Compound & Symmetry & Case & Method & Remark & Result & lab value \\
\hline
In$_{2}$O$_{3}$ & Pbcn, no. 60 & - & DFT-r2SCAN & - & lattice constant a 7.991 Å; unit cell dimension b 5.527 Å; c-axis lattice parameter 5.622 Å; volumetric mass density 7.427 g cm⁻³; mean nearest-neighbour distance 2.146 Å; In–neighbour distance averaged over the 6 closest atoms 2.202 Å & a = 7.929, b = 5.482, c = 5.59 Å (powder, on the paper's own axes); In2O3 (D5_3, Ia-3): density 7.179 g/cm³ \\
HfMoO$_{5}$ & Cm, no. 8 & - & HSE06@PBE & doubtful: the cells may differ in a second way, such as a distortion that only some of them made, so their differences needn't come from the stated change & computed direct band gap 2.495 eV & - \\
Cd8ZnHg3S2Se10 & P1 & - & DFT-r2SCAN & - & Zn–neighbour distance averaged over the 4 closest atoms 2.475 Å & - \\
AuAg & P$\bar{6}$m2, no. 187 & (11$\bar{2}$0) facet, 4.4 Å thin film & DFT-PBE & - & mean nearest-neighbour distance 2.848 Å; geometric slab thickness excluding atomic radii 2.857 Å; smallest interatomic separation 2.814 Å & - \\
SnTiSiO6 & P1 & - & rigid-ion Morse (force field) & doubtful: it relaxed to a cell whose proportions differ from the given one's by over 8% & bulk modulus K 11 GPa & - \\
Mg2Cd2Zn2S5O & Cm & - & PBE+D3(BJ) & - & m$_{e}$* 0.20 m_0 & - \\
ordered Ga$_{0.5}$Al$_{0.5}$N & R3m, no. 160 & - & PET-MAD-S 1.6 (machine-learned potential) & - & volume 10.9 Å³/atom & - \\
ordered Sc$_{0.5}$Al$_{0.5}$N & C2/m, no. 12 & (100) facet, 19.7 Å thin film & DFT-PBE & - & γ$_{surf}$ 1.04 J m-2 & - \\
18R-ZnS & R3m & As substituting for S (site 3 of 6), 5.56% As & DFT-PBEsol & - & lattice constant a 3.788 Å; c-axis lattice parameter 56.16 Å; mean distance between the dopant and its 4 nearest neighbours 2.382 Å; change in average atomic volume 0.765 % & - \\
3R-MoS2 & R3m & neutral S vacancy (site 2 of 2), under +1.5% of biaxial strain in the (0001) plane, 36-atom cell & GFN1-xTB (tight binding) & doubtful & computed largest spacing between adjacent energy levels near the Fermi level 0.778 eV & - \\
vacancy-ordered double perovskite Cs$_{2}$WCl$_{6}$ & - & (110) facet, 7.2 Å thin film & DFT-PBEsol & - & work function φ 4.18 eV & - \\
Ni$_{2}$CuSn & Ama2, no. 40 & (010) facet, 9.2 Å thin film & DFT-PBE & - & electronic density of states near the Fermi level (within about 0.2 eV) 0.717 states/eV per atom & - \\
Mg2Zn2SeTe3 & Pmm2 & - & PET-OMAD-S+D3(BJ) (machine-learned potential) & - & bulk modulus K 48 GPa & - \\
PdNiGeSi & Pmn21 & (100) surface, 6.8 Å film & AM05 & - & computed band gap E$_{g}$ 0.00 eV & - \\
Cd$_{6}$S$_{5}$Se & P$\bar{3}$m1, no. 164 & - & DFT-PBEsol & doubtful & electronic density of states near the Fermi level (within about 0.4 eV) 0.097 states/eV per atom & - \\
PbSb$_{2}$O$_{6}$ & P$\bar{3}$1m, no. 162 & - & DFT-HSE06 & - & computed band gap E$_{g}$ 3.13 eV & band gap 3.54 eV (powder, UV-vis diffuse reflectance) \\
Ca$_{2}$NI & R$\bar{3}$m, no. 166 & (11$\bar{2}$0) facet, 7.5 Å thin film & DFT-r2SCAN & - & VBM depth below vacuum 3.47 eV & - \\
Cs$_{2}$PbSnBr$_{2}$Cl$_{4}$ & I4/mmm, no. 139 & - & MS2 & doubtful: it includes the strain energy of another functional's geometry & excess enthalpy over a mechanical mixture of Fm$\bar{3}$m Cs$_{2}$PbSnBr$_{6}$ and Fm$\bar{3}$m Cs$_{2}$PbSnCl$_{6}$ 2.282 meV atom⁻¹ & - \\
alpha-NaHg & - & (001) facet, 5.4 Å thin film & DFT-PBE & - & work function φ 2.79 eV & - \\
CrPS$_{4}$ & - & 2D form & DFT-r2SCAN & - & maximum spin magnetic moment on a single atom 3.005 μB & - \\
Ga$_{2}$AlP$_{2}$As & P3m1, no. 156 & (11$\bar{2}$0) facet, 3.9 Å thin film & PET-MAD-S 1.6 (machine-learned potential) & - & γ$_{surf}$ 0.69 J m-2 & - \\
chalcopyrite CuAlSe$_{2}$ & - & neutral Se-site vacancy, 32 atoms per supercell & DFT-PBE & - & average outward displacement of the defect's nearest neighbors 0.089 Å; largest displacement magnitude among host-lattice atoms 0.648 Å & - \\
Heusler LiAg2In & Fm-3m & (110) surface, 7.1 Å film & DFT-PBE & doubtful: the cell's symmetry or starting geometry may have kept it from a lower structure & mean nearest-neighbour distance 2.808 Å; geometric slab thickness excluding atomic radii 5.000 Å; smallest interatomic separation 2.759 Å & - \\
Sb$_{2}$Te$_{2}$S & - & 2D form & HSE06@PBE & - & electron affinity 3.99 eV & - \\